DFT results

Task: estimate the MS2 result for Pb2ScBiO6 (space group Fm-3m).
Answer: calculated smallest direct gap 2.482 eV

Q: What does HSE06@PBE give for MgZn2O3 (space group I-4m2) (+1% biaxial strain in the (110) plane)?
A: The calculated smallest direct gap is 3.183 eV.
In the lab, MgZn2O3 (alloy, P63mc) shows a band gap of 3.99 eV (film, optical transmission).